First-principles data

[PET-OMat-S (machine-learned potential)] zincblende gallium mononitride in F-43m, -1.5% uniaxial strain along [111]: average volume per atom = 12 Å^3/atom [experiment: unstrained GaN (P63mc): volume = 11.52 Å³/atom (diffraction)]
[HSE12s] cubic FeRhCoSi in F-43m, +1% uniaxial strain along [001]: average volume per atom = 12 Å^3/atom